{"formula": "Na5Cl4I", "sg": "P4/mmm", "xc": "DFT (PBE)", "remark": "doubtful", "hole mass (harmonic mean over directions) [m_e]": 0.581}
{"formula": "InGaP2", "sg": "P3m1", "xc": "GFN1-xTB (tight binding)", "remark": "without LO-TO splitting", "highest zone-center phonon [cm-1]": 341, "measured": "InGaP2 (alloy, F-43m): highest zone-centre phonon = 372 cm⁻¹ (infrared transmission)"}
{"formula": "D022 VNi₃", "sg": "I4/mmm", "xc": "r2SCAN meta-GGA", "density of states within about 0.2 eV of the Fermi level [states/eV per atom]": 0.603, "mean Fermi velocity [10⁵ m/s]": 2.940}
{"formula": "SnGeBi₄Te₈", "case": "freestanding sheet, +1.2% biaxial strain in its plane", "xc": "DFT (PBE)", "energy relative to the unstrained cell [meV/atom]": 2.048, "mean in-plane stress, positive in tension [N/m]": 1.095}
{"formula": "trigonal NiTeSe", "sg": "P3m1", "case": "+2% uniaxial strain along [0001]", "xc": "PW91", "density of states within about 0.2 eV of the Fermi level [states/eV per atom]": 0.488, "mean Fermi velocity [10⁵ m/s]": 5.140, "energy relative to the unstrained cell [meV/atom]": 0.935, "uniaxial stress, positive in tension [GPa]": 0.793}
{"formula": "hexagonal Li₂AuP", "sg": "P6₃/mmc", "xc": "MACE-MPA-0 (machine-learned potential)", "remark": "without LO-TO splitting", "highest zone-center phonon [cm-1]": 387}
{"formula": "cubic zirconium nitride", "xc": "PET-OMAD-S (machine-learned potential)", "volume [Å³/atom]": 11.8, "measured": "volume = 11.99 Å³/atom (diffraction)"}
{"formula": "monoclinic Sc₅YN₆", "sg": "C2/m", "xc": "DFT (PBEsol)", "formation energy [eV/atom]": -2.00}
{"formula": "rhombohedral alumina", "sg": "R3m", "case": "-1% biaxial strain in the (0001) plane", "xc": "PET-OMAD-S (machine-learned potential)", "remark": "without LO-TO splitting", "highest zone-center phonon [cm-1]": 909, "measured": "unstrained Al2O3 (corundum, R-3c): highest zone-centre phonon = 751 cm⁻¹ (ceramic, Raman backscattering)"}
{"formula": "rhombohedral Ba₃Au₂", "sg": "R-3", "case": "+1% biaxial strain in the (0001) plane", "xc": "DFT (PBEsol)", "lattice constant a [Å]": 10.05, "lattice constant c [Å]": 18.66, "density [g/cm³]": 7.382, "mean distance to the nearest neighbour [Å]": 3.279, "shortest distance from Au to its first shell of neighbours [Å]": 3.190, "longest distance from Au to its first shell of neighbours [Å]": 3.860}
{"formula": "hexagonal NbWS₂Te₂", "sg": "P-6m2", "case": "+0.75% shear strain between [11-20] and [0001]", "xc": "rev-vdW-DF2", "density of states within about 0.2 eV of the Fermi level [states/eV per atom]": 0.742, "energy relative to the unstrained cell [meV/atom]": 0.077, "shear stress [GPa]": 0.132}
{"formula": "orthorhombic Ti₃Hf₂C₂N₃", "sg": "Imm2", "case": "-1% biaxial strain in the (001) plane", "xc": "r2SCAN meta-GGA", "density of states within about 0.2 eV of the Fermi level [states/eV per atom]": 0.332, "energy relative to the unstrained cell [meV/atom]": 4.220, "mean in-plane stress, positive in tension [GPa]": -6.229}